Calculated properties

rhombohedral In₃Al₄P₇ (R3m), +3.6% uniaxial strain along [1-100], other dimensions held / r2SCAN meta-GGA (remark: without LO-TO splitting) / ω_max(Γ) 458 1/cm
trigonal In₆N₄PAs (P3m1) / PET-OMAD-S (machine-learned potential) (remark: without LO-TO splitting) / ω_max(Γ) 533 1/cm
rhombohedral NaIrSSe (R3m) / MACE-MPA-0 (machine-learned potential) (remark: without LO-TO splitting) / ω_max(Γ) 317 1/cm
BeHg3S2Se2 (Fmm2), +2% biaxial strain in the (001) plane / HSE06 hybrid DFT (remark: without LO-TO splitting) / ω_max(Γ) 515 1/cm
tetragonal KCu₂SbSe₄ (I4̄2m) / PET-OMat-S (machine-learned potential) (remark: without LO-TO splitting) / ω_max(Γ) 221 1/cm
rhombohedral CsAuF₆ (R3̄m), +0.5% biaxial strain in the (0001) plane / PBE0-1/3+SOC (remark: without LO-TO splitting) / ω_max(Γ) 656 1/cm; vs experiment: unstrained CsAuF6 (R-3): highest zone-centre phonon 640 cm⁻¹ (powder, infrared absorption)
cubic MgLu₃O (Pm3̄m) / HSE06 hybrid DFT (remark: without LO-TO splitting) / ω_max(Γ) 352 1/cm
trigonal ordered CdS₀.₂₅Se₀.₇₅ (P3m1) / r2SCAN meta-GGA (remark: without LO-TO splitting) / ω_max(Γ) 273 1/cm